Calculated properties

We ran an optimally tuned hybrid with spin-orbit coupling on monoclinic strontium yttrium niobate (space group P2_1/c, #14) and found that its calculated Eg is 5.6 eV. In the lab, Sr2YNbO6 (P21/c) shows a band gap of 3.9 eV (powder, diffuse reflectance).
We ran r2SCAN+rVV10 with HSE06 band edges on C2/m As2Te3(100) on Fm-3m CaSe(100) and found that its valence-band edge of As2Te3 above that of CaSe is 0.349 eV and its conduction-band edge of As2Te3 above that of CaSe is -1.83 eV.